Simulation summary

We ran DFT (r2SCAN) on CuAu₆In in Amm2 and found that its V/N is 17.3 Å3/atom.

We ran DFT (r2SCAN) on Y3Ru2Ge7 in Cmmm and found that its V/N is 19.5 Å3/atom.

When Ti₂PtAs₂ in P6₃/mmc is calculated with DFT (r2SCAN), the V/N is 17.2 Å3/atom.

When Sr6InGa2 in Immm is calculated with DFT (r2SCAN), the V/N is 38.6 Å3/atom.

When Eu2Mo3O12 in C2/c is calculated with DFT (r2SCAN), the V/N is 13.9 Å3/atom. As measured, it has a volume of 13.86 Å³/atom (300 K, diffraction).

We ran r²SCAN+rVV10 on PaTeI₂ in Cm and found that its V/N is 39.1 Å3/atom.

When TbBiI₆ in C2 is calculated with r²SCAN+rVV10, the V/N is 43.0 Å3/atom.

When Na3LiPu2S6 in C2/m is calculated with DFT (r2SCAN), the V/N is 22.3 Å3/atom.